## SnRbCsF₆ (space group P-3m1), P-3m1 configuration, 100% heteroatomic pairs
PBE results
remark: doubtful
hole mass (harmonic mean over directions): 8.065 m_e

## Mn₂₁C₆As₂ (space group Fm-3m)
PBE results
lattice constant a: 10.46 Å

## Ga₄Se₃S (space group P3m1)
PET-OMat-S+D3(BJ) (machine-learned potential) results
formation energy: -0.59 eV/atom

## Eu₂GeSe₄ (space group P2₁)
PBE+U results
largest spin moment on one atom: 6.740 μB
experiment: ordered moment = 6.92 μB (for Eu, 2.2 K, saturation magnetisation at 5.5 T)

## rock-salt SnTe, under 1.5 GPa
PBE0 results
remark: doubtful: the run may have ended in a false, metastable or unconverged electronic or spin state
computed smallest direct gap: 0.640 eV
experiment: SnTe (rock salt, Fm-3m) at ambient pressure: band gap = 0.18 eV

## Al₃Mo₅ (space group I4/mcm)
PET-OMat-S (machine-learned potential) results
elastic constant C44: 70.94 GPa
Poisson's ratio (Hill average): 0.286
longitudinal speed of sound in a polycrystal: 6.392 km/s
transverse speed of sound in a polycrystal: 3.499 km/s
elastic Debye temperature: 466.7 K

## FePt₂CuO₄ (space group C2/m)
PBE results
volume: 11.2 Å³/atom

## Mo₂VSc (space group P2/m)
PET-MAD-S 1.6 (machine-learned potential) results
volume: 16.2 Å³/atom

## BiAl3O6 (space group R3)
PBE results
computed band gap: 2.74 eV

## MgCo7O8 (space group P3m1), -0.75% uniaxial strain along [0001]
PBE results
remark: not the ground state
mean transverse strain: 0.262 %

## BiScO₂Te (space group I4mm)
PBE results
lowest optical phonon at the zone centre (negative if imaginary): 35.23 cm⁻¹

## Zr₂LaKO₆ (space group P4/mmm)
HSE06@PBE results
computed band gap: 4.90 eV

## Hg4S3Te (space group Cm), at 4 GPa
CHGNet 0.3.0 (machine-learned potential) results
remark: doubtful: it relaxed to a cell whose proportions differ from the given one's by over 8%
volume: 26.0 Å³/atom

## CrHfN₂ (space group P-6)
SevenNet-l3i5 (machine-learned potential) results
volume: 11.1 Å³/atom

## LiSbSeTe (space group P3m1)
PBE results
formation energy: -0.52 eV/atom

## AlMn₂ScAs (space group I4mm), ferromagnetic
PBEsol results
computed band gap: 0.00 eV

## L12 Co₃Ti (space group Pm-3m)
WC results
density of states within about 0.2 eV of the Fermi level: 1.357 states/eV per atom
mean Fermi velocity: 2.414 10⁵ m/s
spin polarisation near the Fermi level: -24.81 %
largest spin moment on one atom: 0.388 μB

## GeSb₂SeTe₃, 2D slab
HSE06@PBE results
remark: doubtful: the step to a band edge, which was taken from another method's bands, may not hold here
electron affinity: 3.90 eV

## CsKAgAuCl6 (space group F-43m)
r2SCAN results
density of states within about 0.2 eV of the Fermi level: 0.229 states/eV per atom

## Ag₃Co₂ (space group R-3m)
MACE-MPA-0 (machine-learned potential) results
formation energy: 0.38 eV/atom

## ZnHg₂Cd₂Te₅ (space group Imm2)
PBEsol results
formation energy: -0.26 eV/atom

## C40 CrSi₂, +1.2% [0001] uniaxial strain
r2SCAN results
hole mass (harmonic mean over directions): 1.171 m_e
energy relative to the unstrained cell: 2.059 meV/atom
uniaxial stress, positive in tension: 4.670 GPa
experiment: unstrained CrSi2 (C40, P6222): hole mass = 3.2 m_e (density-of-states)

## WNbMo2 (space group P2/m)
SevenNet-l3i5 (machine-learned potential) results
formation energy: -0.10 eV/atom

## CdZnLi₂P₂ (space group P-4m2), +2% [100] uniaxial strain, lateral dimensions fixed
PBE results
remark: without LO-TO splitting
highest zone-center phonon: 359 cm-1

## MoO3 (space group Cmcm), +2.4% uniaxial strain along [001]
rev-vdW-DF2 results
energy relative to the unstrained cell: 6.005 meV/atom
uniaxial stress, positive in tension: 6.477 GPa

## PbZnS2 (space group P3m1)
rev-vdW-DF2 results
density: 6.007 g/cm³
mean distance to the nearest neighbour: 2.509 Å
lattice constant a: 3.856 Å
lattice constant c: 14.45 Å
mean distance from the S site to its first shell of neighbours: 2.603 Å

## ZnSnS₂ (space group P4mm)
vdW-DF-cx results
density of states within about 0.2 eV of the Fermi level: 0.180 states/eV per atom
mean Fermi velocity: 4.460 10⁵ m/s

## TiZr₂HfO₈ (space group C222), -1.6% [001] uniaxial strain
PBEsol results
remark: without LO-TO splitting
highest zone-center phonon: 814 cm-1

## CrHfN (space group Cmmm), strained +3.38% in shear between [100] and [001]
LDA results
density of states within about 0.2 eV of the Fermi level: 0.900 states/eV per atom
largest spin moment on one atom: 0.000 μB

## Pb₄C₃Ge (space group Amm2), biaxial ε_∥ = -1%, (010) plane
BLYP results
density of states within about 0.2 eV of the Fermi level: 0.265 states/eV per atom
energy relative to the unstrained cell: 1.539 meV/atom
mean in-plane stress, positive in tension: -0.998 GPa

## YLaO₃ (space group P3m1), -1.2% [1-100] uniaxial strain
PBE results
energy relative to the unstrained cell: 0.231 meV/atom
uniaxial stress, positive in tension: -0.465 GPa

## Cd4N (space group Pm-3m)
PBEsol results
density of states at the Fermi level: 0.472 states/eV per atom